Benchmark for rock-salt ScS (Fm-3m)

### Volume
| source | value | notes |
|---|---|---|
| PBE | 17.75 Å³/atom | calculated |
| MACE-MPA-0 (machine-learned potential) | 17.61 Å³/atom | calculated |
| LDA | 16.55 Å³/atom | calculated |
| PBEsol | 17.04 Å³/atom | calculated |
| HSE06 | 17.42 Å³/atom | calculated |
| PET-MAD-S 1.6 (machine-learned potential) | 17.7 Å³/atom | calculated |
| r2SCAN | 17.67 Å³/atom | calculated |
| TM | 17.54 Å³/atom | calculated |
| SOGGA | 16.91 Å³/atom | calculated |
| SCAN | 17.67 Å³/atom | calculated |
| LDA+SOC | 16.57 Å³/atom | calculated |
| RPBE | 18.3 Å³/atom | calculated |
| rev-vdW-DF2 | 17.38 Å³/atom | calculated |
| HSEsol | 16.96 Å³/atom | calculated |
| experiment | 17.23 Å³/atom | diffraction |

### Band gap
| source | value | notes |
|---|---|---|
| PBEsol | 0.00 eV | calculated |
| LDA | 0.00 eV | calculated |
| HSE06 | 0.00 eV | calculated |
| RPBE | 0.00 eV | calculated |
| PBE | 0.00 eV | calculated |
| revTPSS | 0.00 eV | calculated |
| mBEEF | 0.00 eV | calculated |
| r2SCAN | 0.00 eV | calculated |
| TPSS | 0.00 eV | calculated |
| r²SCAN+rVV10 | 0.00 eV | calculated |
| AM05 | 0.00 eV | calculated |
| r²SCAN+SOC | 0.00 eV | calculated |
| optB86b-vdW | 0.00 eV | calculated |
| WC | 0.00 eV | calculated |
| experiment | 0 eV | a metal, no gap |

### Formation energy
| source | value | notes |
|---|---|---|
| PBEsol | -2.009 eV/atom | calculated |
| SevenNet-0 (machine-learned potential) | -1.887 eV/atom | calculated |
| r²SCAN+D4 | -2.156 eV/atom | calculated |
| SCAN | -2.156 eV/atom | calculated |
| PBE | -1.889 eV/atom | calculated |
| optB88-vdW | -2.222 eV/atom | calculated |
| the RPA on formation and cohesion (on r²SCAN's orbitals) | -2.05 eV/atom | calculated |
| PW91 | -2.033 eV/atom | calculated |
| r²SCAN+rVV10 | -2.15 eV/atom | calculated |
| PET-OMAD-S (machine-learned potential) | -2.034 eV/atom | calculated |
| r2SCAN | -2.108 eV/atom | calculated |
| LDA | -2.237 eV/atom | calculated |
| MACE-MPA-0 (machine-learned potential) | -1.878 eV/atom | calculated |
| the RPA on formation and cohesion (on PBE's orbitals) | -2.04 eV/atom | calculated |
| experiment | -413 kJ/mol, or -2.14 eV/atom | formation enthalpy, NaCl type, 298 K |

### Lattice constant a
| source | value | notes |
|---|---|---|
| PBE | 5.222 Å | calculated |
| PBEsol | 5.147 Å | calculated |
| r2SCAN | 5.217 Å | calculated |
| experiment | 5.199 Å | NaCl type, 298 K |
| experiment | 5.19 Å | NaCl type, 298 K |
| experiment | 5.165 Å | NaCl type |

### Resistivity at 300 K
| source | value | notes |
|---|---|---|
| phonons alone in r²SCAN, at 300 K | 31.75 μΩ cm | calculated |
| PBEsol | 24.64 μΩ cm | calculated |
| r2SCAN | 34.2 μΩ cm | calculated |
| experiment | 20 μΩ cm | 300 K |

### Density
| source | value | notes |
|---|---|---|
| LDA | 3.86 g/cm³ | calculated |
| r²SCAN+D4 | 3.66 g/cm³ | calculated |
| r2SCAN | 3.62 g/cm³ | calculated |
| r²SCAN+rVV10 | 3.65 g/cm³ | calculated |
| PBEsol | 3.751 g/cm³ | calculated |
| PBE | 3.594 g/cm³ | calculated |
| experiment | 3.59 g/cm³ | pycnometry |
| experiment | 3.66 g/cm³ | x-ray |